Calculated properties

Task: estimate the MACE-MPA-0+D3(BJ) (machine-learned potential) result for ordered Sn0.25Si0.75O2 in C2, #5 (+1.5% biaxial strain in the (001) plane).
Answer: energy relative to the unstrained cell 0.742 meV/atom and mean in-plane stress, positive in tension 0.522 GPa

Task: estimate the CAM-B3LYP result for CaTiP2O8 in C2/m, #12 (+3.6% biaxial strain in the (100) plane, other dimensions held).
Answer: calculated smallest direct gap 7.142 eV and median energy of the optical transitions 15.16 eV

Q: What does PBEsol give for rock-salt NbC in Fm-3m?
A: The elastic constant C44 is 170.2 GPa, the Poisson's ratio (Hill average) is 0.229, the longitudinal speed of sound in a polycrystal is 8.751 km/s, the transverse speed of sound in a polycrystal is 5.189 km/s and the elastic Debye temperature is 768.9 K.
When it is measured, the C44 is 150 GPa (rock salt, single crystal), the Poisson's ratio is 0.22 (298 K) and the Debye temperature is 790 K (calorimetric, T³ term of the low-temperature heat capacity).

Q: What does LDA give for C10H4Br4N2 in Cc (at 2 GPa)?
A: The calculated smallest direct gap is 2.999 eV.

Q: What does r²SCAN give for PtPd3Ni2Si3 in Amm2, #38 (+1.5% biaxial strain in the (001) plane)?
A: The longest distance from Pd to its first shell of neighbours is 2.925 Å and the strain normal to the (001) plane is -1.776 %.

Q: What does SevenNet-l3i5 (machine-learned potential) give for Sc5AgS8 in F-43m?
A: The shear modulus (Hill average) is 19.28 GPa, the Young's modulus (Hill average) is 53.07 GPa, the elastic constant C11 is 88.34 GPa, the elastic constant C12 is 62.95 GPa, the elastic constant C44 is 25.52 GPa and the Poisson's ratio (Hill average) is 0.376.

Task: estimate the PBEsol result for Ag2S in Cmcm.
Answer: volume 19.4 Å³ per atom
As measured, Ag2S (P21/c) has a volume of 18.93 Å³/atom (diffraction).

Q: What does PBEsol give for W2Mn4GeSi in P4/mmm?
A: The bulk modulus is 277 GPa.

Q: What does PET-OMat-S (machine-learned potential) give for MnPtNiGa in F-43m?
A: The formation energy is -0.39 eV per atom.

Q: What does MACE-MPA-0 (machine-learned potential) give for Ca2RuCuO6 in R3, #146?
A: The bulk modulus is 103 GPa.

Task: estimate the MACE-MPA-0 (machine-learned potential) result for CoSn2 in I4/mcm (-1.5% uniaxial strain along [001]).
Answer: energy relative to the unstrained cell 1.918 meV/atom and uniaxial stress, positive in tension -2.232 GPa

Task: estimate the PBEsol result for Ir4MgZnAl2 in I4/mmm, #139.
Answer: calculated band gap 0.00 eV

Task: estimate the LC-ωPBE result for ordered Hg0.5Mg0.5Te in P3m1, #156.
Answer: calculated band gap 5.17 eV

Task: estimate the PBEsol result for TiTa2NiSi4 in Pmm2, #25 (at 3 GPa).
Answer: volume 14.0 Å³ per atom

Q: What does r²SCAN give for IrRhCoCu in P3m1, #156?
A: The volume is 13.0 Å³ per atom.

Q: What does TASK give for CaAl2Po4 in I422, #97?
A: The hole mass (harmonic mean over directions) is 0.253 m_e.

Q: What does rev-vdW-DF2 give for HfRuBr6 in P-31m, #162?
A: The bulk modulus is 14 GPa.

Task: estimate the r²SCAN result for MoV3S6Se2 in C2/m, #12.
Answer: density of states within about 0.4 eV of the Fermi level 0.719 states/eV per atom

Task: estimate the PET-MAD-S 1.6 (machine-learned potential) result for Mg2In4AlZnSn4 in I222, #23 (-0.5% biaxial strain in the (010) plane).
Answer: volume 24.5 Å³ per atom

Task: estimate the r2SCAN+rVV10 result for PtSnMoTe6 in P3m1, #156.
Answer: density 7.762 g/cm³, mean distance to the nearest neighbour 2.794 Å, lattice constant a 3.958 Å, lattice constant c 18.53 Å and mean distance from the Te site to its 3 nearest neighbours 2.796 Å

Q: What does LDA give for VCu5 in Cmmm, #65?
A: The calculated band gap is 0.00 eV.

Task: estimate the BEEF-vdW result for Pt5CuP in P4/mmm, #123 (-2.4% uniaxial strain along [100]).
Answer: volume 15.4 Å³ per atom

Task: estimate the PET-OMAD-S (machine-learned potential) result for PbN3Br in P2_1/m, #11.
Answer: bulk modulus 41 GPa

Q: What does r²SCAN give for Mg2NaAlSe4 in I-42m, #121?
A: The lowest optical phonon at the zone centre (negative if imaginary) is 71.32 cm⁻¹.